Simulation summary

DFT (PBEsol) run on HfTa4NbC6 (space group P3m1), uniaxial strain ε = +2.4% along [11-20] finished: volume = 11.3 Å³ per atom
hybrid DFT (HSE06) run on InAlSb2 (space group P-4m2), -2.25% biaxial strain in the (001) plane, other dimensions held finished: computed min. direct gap = 1.685 eV
PET-OMAD-S (machine-learned potential) run on Ca5Bi3 (space group P63/mcm) (remark: without LO-TO splitting) finished: top zone-centre optical mode = 230 1/cm
PBE+D3 run on TeGeO4 (space group Cmmm) finished: directional harmonic mean hole mass ⟨1/mh*⟩⁻¹ = 0.565 m_0
MACE-MPA-0 (machine-learned potential) run on HgZnSTe (space group P3m1) finished: c44 = 13.82 GPa, Poisson's ratio (Voigt–Reuss–Hill average) = 0.332, isotropic aggregate VP = 3.298 km s⁻¹, transverse sound velocity vt of the polycrystalline aggregate = 1.652 km s⁻¹, ΘD (elastic) = 180.9 K
TPSS run on W2MoGe2Si4 (space group Cm) finished: near-Fermi-level density of states (DOS, window half-width ≈ 0.2 eV) = 0.112 states/eV per atom
PW91 run on Sn3Ge5 (space group P3m1) finished: computed band gap Eg = 0.00 eV
PET-OMat-S (machine-learned potential) run on Pt4Bi7Sb (space group R3) (remark: without LO-TO splitting) finished: top zone-centre optical mode = 145 1/cm
r2SCAN+rVV10 run on CrTaSe4 (space group Cmmm) finished: magnetization M = 0.49 Bohr magnetons per atom
Stillinger-Weber (force field) run on Cd6S2Se3Te (space group P31m) (remark: without LO-TO splitting) finished: top zone-centre optical mode = 356 1/cm
GLLB-SC run on α-cesium tin bromide finished: electron band mass = 0.16 m_0
DFT (PBEsol) run on α-molybdenum disilicide (remark: without LO-TO splitting) finished: top zone-centre optical mode = 438 1/cm; vs measured: highest zone-centre phonon 440 cm⁻¹ (Raman scattering)
DFT (PBEsol) run on PtRu3GeSi3 (space group Pm) finished: heat of formation = -0.59 eV per atom
DFT (PBE) run on Y2Se2Te, two-dimensional crystal finished: computed min. direct gap = 1.528 eV
DFT (PBEsol) run on Mo6PtAl (space group Pm-3) finished: unit-cell parameter a = 4.943 Å, ρ = 10.97 g/cc, mean NN distance = 2.514 Å, minimum distance from Al to its nearest neighbors = 2.754 Å, longest Al bond length in the first coordination shell = 2.754 Å
PET-MAD-S 1.6 (machine-learned potential) run on MgZn2S2Se (space group P3m1), pressure: 3 GPa finished: volume = 20.8 Å³ per atom
PW91 run on MnVO2S2 (space group Pm), at 8 GPa finished: magnetization M = 0.65 Bohr magnetons per atom
GLLB-SC run on ZnGeBr6, sheet, on the lattice of CdGeBr6 finished: computed min. direct gap = 2.959 eV
rev-vdW-DF2 run on Cd2SeTe (space group C2/m) finished: ⟨d⟩ from the Cd site to its 5 NNs = 2.907 Å
MACE-MPA-0 (machine-learned potential) run on TaNb3N4 (space group C2) finished: volume = 11.0 Å³ per atom
PET-MAD-S 1.6 (machine-learned potential) run on Ge3HfO8 (space group Immm), +1.5% uniaxial strain along [010], other dimensions held finished: energy relative to the unstrained structure = 3.170 meV atom⁻¹, σ (uniaxial, tension positive) = 6.448 GPa
DFT (PBEsol) run on V4GeSn3 (space group Cm) finished: volume = 18.9 Å³ per atom
DFT (PBEsol) run on Fe3CoB4 (space group Pm), -1% uniaxial strain along [001] finished: volume = 7.7 Å³ per atom
PET-OMAD-S+D3(BJ) (machine-learned potential) run on Ga3AlAs3Sb (space group Amm2) finished: heat of formation = -0.22 eV per atom
PET-OMAD-S (machine-learned potential) run on KLaTi2O6 (space group Fm-3m) finished: ΔE relative to the P4/mmm ordered structure (33% unlike pairs) = 10.56 meV atom⁻¹
r2SCAN+rVV10 run on NbTeSe, two-dimensional crystal finished: E_vac − EF = 5.35 eV
DFT (PBE) run on Zn2SeTe (space group R3m) (remark: without LO-TO splitting) finished: top zone-centre optical mode = 199 1/cm
TPSS run on Ca7La (space group P-6m2), -2% isotropic strain within the (0001) plane finished: near-Fermi-level density of states (DOS, window half-width ≈ 0.2 eV) = 1.474 states/eV per atom
revPBE run on Sc2YAlN4 (space group C2/m) finished: directional harmonic mean hole mass ⟨1/mh*⟩⁻¹ = 0.406 m_0
MACE-MPA-0 (machine-learned potential) run on BeZnS2 (space group R3m), +2% isotropic strain within the (0001) plane finished: energy relative to the unstrained structure = 6.910 meV atom⁻¹, average in-plane stress (σxx + σyy)/2 (tensile > 0) = 3.130 GPa
MACE-MPA-0 (machine-learned potential) run on Bi3Sb (space group Pm), uniaxial strain ε = +2.25% along [001] finished: volume = 36.4 Å³ per atom
HSE06@PBE run on pyrite-type magnesium ditelluride (space group Pa-3), +0.75% isotropic strain within the (111) plane finished: computed min. direct gap = 1.810 eV